We ran r²SCAN+rVV10 on FeLa2LiO6 (space group R-3) (-3% biaxial strain in the (11-20) plane, other dimensions held) (remark: not the ground state) and found that its net magnetization is 0.30 μB/atom.

We ran r2SCAN on HfCrRuAl (space group F-43m) (spins up-up-down-down) and found that its net magnetization is 0.00 μB/atom.

When Co2FeRh (space group Pnma) is calculated with v2-sregTM, the net magnetization is 1.67 μB/atom.

We ran PBEsol+SOC on CoGdGe3 (space group Pmn21) and found that its net magnetization is 1.38 μB/atom.

We ran HSE06 on Ir2CoPtSi2 (space group P3m1) and found that its net magnetization is 0.33 μB/atom.

We ran MS1 on Co3Ag4Cu (space group P2/m) and found that its net magnetization is 0.77 μB/atom.

We ran PBEsol+SOC on C4H12Br4FeAs (space group F-43m) and found that its net magnetization is 0.23 μB/atom.

We ran LDA on Mn5Al6 (space group Immm) and found that its net magnetization is 1.17 μB/atom.

When Ni7V (space group Fm-3m) is calculated with PBEsol, the net magnetization is 0.18 μB/atom.

When O'3-NaNiO2 (space group C2/m) (+1.5% biaxial strain in the (001) plane, other dimensions held) is calculated with PBEsol, the net magnetization is 0.25 μB/atom.

We ran SCAN+rVV10 on Ta3FeCo7Sn (space group R3m) (at 3 GPa) and found that its net magnetization is 0.82 μB/atom.

We ran HSE06 on BaFeLaO6Ta (space group I-4) (-1.6% uniaxial strain along [100]) and found that its net magnetization is 0.40 μB/atom.

We ran r2SCAN on AgAl4CoRu3 (space group Fmm2) (+3.6% biaxial strain in the (001) plane) and found that its net magnetization is 0.31 μB/atom.

We ran SCAN+rVV10 on Co8Mn4Pb3Sn (space group Pm-3m) (+1.6% uniaxial strain along [001]) and found that its net magnetization is 1.37 μB/atom.

We ran MS-PBEl on O8SnTa2Ti (space group P2/m) (at 7.5 GPa) and found that its net magnetization is 0.09 μB/atom.

We ran SCAN on Br6NbV (space group Fm-3m) and found that its net magnetization is 0.25 μB/atom.

We ran HSE06 on AsFe2I (space group R3m) and found that its net magnetization is 1.50 μB/atom.

When MnNi2As (space group P4/mmm) (-2.4% biaxial strain in the (001) plane) is calculated with vdW-DF, the net magnetization is 0.00 μB/atom.

We ran DD-r²SCANH on Rb2FeF5 (space group P4/mmm) and found that its net magnetization is 0.00 μB/atom.

We ran HSEsol on FeMnNi5Pd (space group Amm2) and found that its net magnetization is 1.43 μB/atom.

We ran PBEsol on D022 Pt3V (+2.4% biaxial strain in the (001) plane) and found that its net magnetization is 0.07 μB/atom. In experiments on unstrained Pt3V (I4/mmm), the saturation moment per atom is 0.025 μB (4.2 K, high-field magnetization to 150 kOe).

When C4H8CuN2O4 (space group P21/c) (at 6 GPa) is calculated with PBEsol+SOC, the net magnetization is 0.05 μB/atom.

When C2CdGaMn4 (space group P-6m2) is calculated with SCAN, the net magnetization is 1.27 μB/atom.

When cubic BaFeO3 (space group Pm-3m) (-2.4% uniaxial strain along [111]) is calculated with LDA, the net magnetization is 0.69 μB/atom. As measured, unstrained BaFeO3 (cubic perovskite, Pm-3m) has a saturation moment per atom of 0.7 μB (powder, in a saturating field, magnetisation).